Calculated properties

WSTe (P-3m1, trigonal), -0.75% biaxial strain in the (0001) plane
functional: PBE+D3(BJ)
remark: without LO-TO splitting
ω_max(Γ): 404 cm-1

In2GaAs3 (I-4m2), +2.4% biaxial strain in the (001) plane, other dimensions held
functional: PBE+D4
remark: without LO-TO splitting
ω_max(Γ): 231 cm-1

ordered Sc0.75Al0.25N (C2/m, monoclinic), -2.4% biaxial strain in the (001) plane
functional: r2SCAN
remark: without LO-TO splitting
ω_max(Γ): 713 cm-1

InAl2BSb4 (R3m)
functional: PET-MAD-S 1.6 (machine-learned potential)
remark: without LO-TO splitting
ω_max(Γ): 534 cm-1

Ca4P2O (I4/mmm)
functional: PBE
remark: without LO-TO splitting
ω_max(Γ): 442 cm-1

Co2GdGeSi (I4mm, tetragonal)
functional: MACE-MPA-0 (machine-learned potential)
remark: without LO-TO splitting
ω_max(Γ): 355 cm-1

WSSe (P-6m2), -3% biaxial strain in the (0001) plane
functional: PBE+D3(BJ)
remark: without LO-TO splitting
ω_max(Γ): 438 cm-1
observed: WSSe (Janus 2H-type monolayer, P3m1): highest zone-centre phonon = 420 cm⁻¹ (monolayer, 298 K, Raman)

Cu6SnSi (Pmm2)
functional: PET-OMAD-S (machine-learned potential)
remark: without LO-TO splitting
ω_max(Γ): 273 cm-1

TiVC2 (P4/mmm)
functional: PET-OMat-S (machine-learned potential)
remark: without LO-TO splitting
ω_max(Γ): 672 cm-1

HfTiSi2 (Pmmm)
functional: PBEsol
remark: without LO-TO splitting
ω_max(Γ): 360 cm-1

Zr2MgO5 (Cmcm, orthorhombic)
functional: rigid-ion Morse (force field)
remark: without LO-TO splitting
ω_max(Γ): 899 cm-1

ordered Ge0.5Sn2.5N4 (I-4, tetragonal)
functional: r2SCAN
remark: without LO-TO splitting
ω_max(Γ): 766 cm-1